## LiCa₃AlAs₂S₂ (space group P2/m)
r2SCAN+rVV10 results
density: 3.13 g/cm³
energy above competing phases: -18 meV/atom
cohesive energy: 4.38 eV/atom

## (0 0 1)-oriented Zn₂₄S₂₃ surface (space group Cm)
r2SCAN results
remark: may be polar
surface energy: 0.8 J/m²

## Zn₄TeSeS₂ (space group I4̄)
r2SCAN results
volume: 22 Å³ per atom

## Cu₂Co₂Te₅Se (space group Pmmn)
r2SCAN results
bulk modulus: 67 GPa

## FrRu₂P₂ (space group I4/mmm)
r2SCAN results
volume: 24 Å³ per atom

## Ba₃Si₂Po₆ (space group R3̄c)
r2SCAN results
volume: 42 Å³ per atom

## GeSbTe₃ (space group R3m), neutral vacant antimony site, μ_Sb at the Sb-rich limit
r2SCAN+rVV10 results
formation energy: 1.4 eV

## S₄O₁₁ (space group P1)
r2SCAN results
volume: 15 Å³ per atom

## (0001)-oriented MnNi₃Al₄ surface (space group R3̄m)
r2SCAN results
work function: 3.8 eV

## LiAlTe2 (space group Pna21)
HSE06+D3 results
volume: 28 Å³ per atom

## Nb₃IrAl₂ (space group P6/mmm)
r2SCAN results
volume: 16 Å³ per atom

## LaHfF₇ (space group P2₁/c)
r2SCAN results
formation energy: -4.2 eV per atom

## TiPd₃ (space group I4/mmm), compare: structure
BEEF-vdW results
formation energy in BEEF-vdW: -0.564 eV per atom
spread of the formation energy over BEEF-vdW's ensemble: 0.096 eV per atom
spread of the energy above the lower structure in its try's report: 9 meV per atom
share of the ensemble in which it lies below the lower structure in its try's report: 0.00 %
experiment: TiPd3 (P63/mmc): formation enthalpy -260 kJ/mol

## (0 0 1)-oriented Ba₂Zr₃Ir₇Pt₂Al₅ surface (space group Amm2)
r2SCAN results
surface energy: 0.3 J/m²

## RbSbS3 (space group Pca21), neutral Sb vacancy, Sb-rich
r2SCAN+rVV10 results
formation energy: 1.6 eV

## HfTaN₃ (space group R3̄)
r2SCAN results
density: 11.07 g/cm³
cohesive energy: 7.25 eV/atom

## RuO4 (space group I-43m)
r2SCAN results
formation energy: -0.7 eV per atom
experiment: RuO4 (phase not stated): formation enthalpy -239.3 kJ/mol

## NiHfO₄ (space group P2/c)
HSE06 results
calculated band gap: 1.5 eV

## MgNiIr₅CdB₂ (space group P2/m)
r2SCAN results
volume: 13 Å³ per atom

## Ir₆Pt₂B₈I (space group C2/m)
r2SCAN results
bulk modulus: 47 GPa

## Pd₃AuB (space group Pm3̄m)
r2SCAN results
calculated band gap: 0.0 eV

## (0001)-oriented Sc₂Zr₂Tl₄C₃ surface (space group R3̄m)
r2SCAN results
surface energy: 0.2 J/m²

## YInSe₂ (space group R3̄m)
r2SCAN results
volume: 29 Å³ per atom

## Ni9O14 (space group P-1)
r2SCAN+U results
formation energy: -0.9 eV per atom